1. Cd3In2GaP3Se3 (Cm), +0.8% biaxial strain in the (010) plane: HSE06 (remark: without LO-TO splitting) top zone-centre optical mode 344 cm^-1
2. Ba6ZrSe6S2 (I4/mmm, No. 139): PBEsol εs 14.8
3. AgCa2GaTe4 (I-42m): r²SCAN ΔEf -0.93 eV/atom
4. Mg2ZnAs2 (P3m1, No. 156), under biaxial strain of -1.5% in the (0001) plane: PET-MAD-S 1.6 (machine-learned potential) strain energy 4.303 meV/atom, average in-plane stress (tensile positive) -2.357 GPa
5. orthorhombic tungsten monoboride, ε_[001] = +1%, uniaxial: PET-MAD-S 1.6 (machine-learned potential) V/N 10.4 Å^3/atom [experimental value: unstrained WB (I41/amd): volume = 10.27 Å³/atom (diffraction)]
6. V2Ir3Mg (P4/mmm, No. 123), fixed V2Ir3Al cell: LDA DOS within ~0.2 eV of EF 0.924 states/eV per atom
7. Y3Hg2Ga (P4/mmm, No. 123), fixed Y3Au2Ga cell: LDA DOS within ~0.2 eV of EF 0.971 states/eV per atom
8. ScIn2N3 (Cmc21): PBEsol ΔEf -0.58 eV/atom
9. AgCuV2O4 (P-6m2, No. 187): PET-OMat-S (machine-learned potential) (remark: doubtful: it relaxed to a cell whose proportions differ from the given one's by over 8%) lowest ω_opt(Γ) (< 0 if imaginary) 47.06 cm^-1
10. YSc2In3Te4S2 (C2, No. 5): HSE06 calculated bandgap energy 0.95 eV
11. CsSrBiBr6 (P312, No. 149): r²SCAN (remark: doubtful) harmonic average of the effective mass of holes over crystal directions 9.226 m0
12. RbInGeBr6 (P312): LAK (remark: doubtful: it relaxed to a cell whose proportions differ from the given one's by over 8%) harmonic average of the effective mass of holes over crystal directions 4.216 m0
13. TaPd5 (P2/m, No. 10): PBEsol DOS within ~0.4 eV of EF 0.536 states/eV per atom
14. NbMoSi4 (C2/m, No. 12): PET-OMAD-S (machine-learned potential) (remark: without LO-TO splitting) top zone-centre optical mode 376 cm^-1
15. TiSnS2Te2 (C2, No. 5): r²SCAN (remark: without LO-TO splitting) top zone-centre optical mode 438 cm^-1
16. LaNiGe (P4/nmm): r²SCAN ΔEf -0.72 eV/atom